compound	space group	case	method	V/N [Å^3/atom]	experiment
rubidium aluminate (RbAlO2)	Fd-3m, no. 227	+2.4% biaxial strain in the (001) plane	DFT-PBEsol	16.5	unstrained RbAlO2 (Fd-3m): volume = 15.47 Å³/atom (diffraction)